Compound & Symmetry & System & Theory & Remark & Theoretical energy band gap [eV] & observed \\
\hline
SnPbHgO2Cl2 & No. 8 & - & HSE06 & - & 2.9 & - \\
Ba2Au2In & Immm & - & PBEsol & - & 0.0 & - \\
TiHfWC3 & Imm2 & - & AM05 & - & 0.0 & - \\
In3AlS6 & Cm & +3.6% shear strain between [100] and [010] & rSCAN & doubtful: the cells may differ in a second way, such as a distortion that only some of them made, so their differences needn't come from the stated change & 1.0 & - \\
Ti2C & Cmcm & - & HSE06 & - & 0.0 & - \\
hexagonal zinc telluride & No. 186 & - & AM05 & - & 1.3 & ZnTe (P63mc): band gap = 2.3 eV (nanostructure, micro-photoluminescence of single nanowires at room temperature) \\
Pd8Te & I4/mmm & +2% uniaxial strain along [001], other dimensions held & HSE06 & - & 0.0 & - \\
Sr2TlTaO6 & C2/m & - & HSE06 & - & 3.6 & - \\
Ga2NAs & No. 156 & (0001) in-plane biaxial strain of -1% & HSE06 & - & 0.0 & - \\
Zn2Al & No. 139 & - & PBEsol & - & 0.0 & - \\
zinc-blende GaN & F-43m & at 12 GPa & HSE06 & - & 3.4 & GaN (zincblende, F-43m) at ambient pressure: band gap = 3.23 eV (298 K) \\
M-yttrium orthoniobate & - & - & HSE06 & - & 5.2 & band gap = 4.1 eV (powder, absorption edge and luminescence excitation) \\
FrRb2Ag3Sb2 & No. 166 & - & PBEsol & - & 1.1 & - \\
PbHg5Se2Te4 & No. 8 & at 2 GPa & r2SCAN & - & 0.2 & - \\
Cd3Hg3Se2Te4 & No. 8 & - & CAM-B3LYP & - & 3.0 & - \\
CaEuSn4 & No. 10 & - & PBEsol+SOC & - & 0.0 & - \\
RbScMgBr6 & P312 & - & N12-SX & - & 4.7 & - \\
SnSi3 & No. 51 & uniaxial strain ε = -3% along [001] & rMS-RPBEl & - & 0.0 & - \\
GaAlB2N4 & No. 38 & (001) in-plane biaxial strain of +0.8% & PBEsol & - & 3.1 & - \\
TbCo2Si2 & No. 139 & - & HSE06 & - & 0.0 & - \\
K2SCl6 & C2/m & - & HISS & - & 3.1 & - \\
CsI (caesium iodide) & No. 225 & - & r²SCAN+rVV10 & - & 4.3 & CsI (phase not stated): band gap = 6.2 eV (Tl-activated, approximate) \\
Y2ZnSi2 & No. 71 & - & HSE12s & - & 0.0 & - \\
NbWSiC3 & No. 156 & (10-10) in-plane biaxial strain of -1.6% & r²SCAN+SOC & - & 0.0 & - \\